Simulation summary

1. TiCsI3 (space group C2/m, #12): r2SCAN+U volume per atom 42 Å^3/atom
2. wurtzite CoO: HSE06 volume per atom 12 Å^3/atom [experimental value: CoO (Fm-3m): volume = 9.71 Å³/atom (diffraction)]
3. Mn3O2F2 (space group C2/m): r2SCAN+U volume per atom 13 Å^3/atom
4. Ca2TiReO6 (space group P21/c): HSE06 volume per atom 11 Å^3/atom
5. Na3P (space group P6_3cm, #185): HSEsol volume per atom 23 Å^3/atom [experimental value: Na3P (P63/mmc): volume = 23.32 Å³/atom (165 K, diffraction)]
6. CdEu2Li (space group I4/mmm, #139): r²SCAN volume per atom 31 Å^3/atom
7. Nb3MnS6 (space group P6_322, #182): PBE volume per atom 18 Å^3/atom
8. Li2GeC2N4 (space group P-3m1, #164): r2SCAN+rVV10 volume per atom 12 Å^3/atom
9. Na7LiGe2O8 (space group P1): r²SCAN volume per atom 13 Å^3/atom
10. CsH (space group P6_3/mmc, #194): r2SCAN+rVV10 volume per atom 38 Å^3/atom [experimental value: CsH (Fm-3m): volume = 32.40 Å³/atom (diffraction)]
11. TiNi2Na2O5 (space group Pm, #6): r2SCAN+U volume per atom 10 Å^3/atom
12. Co3Mn3B2C (space group P-6, #174): r²SCAN volume per atom 9 Å^3/atom
13. W2GdLiO8 (space group P2/c, #13): r2SCAN+U volume per atom 12 Å^3/atom
14. Co5S6 (space group R-3): r²SCAN volume per atom 14 Å^3/atom
15. Co2SrBaO6 (space group P4/mmm, #123): r²SCAN volume per atom 12 Å^3/atom
16. YPt2Ge2 (space group Fmmm), no spin: r²SCAN volume per atom 19 Å^3/atom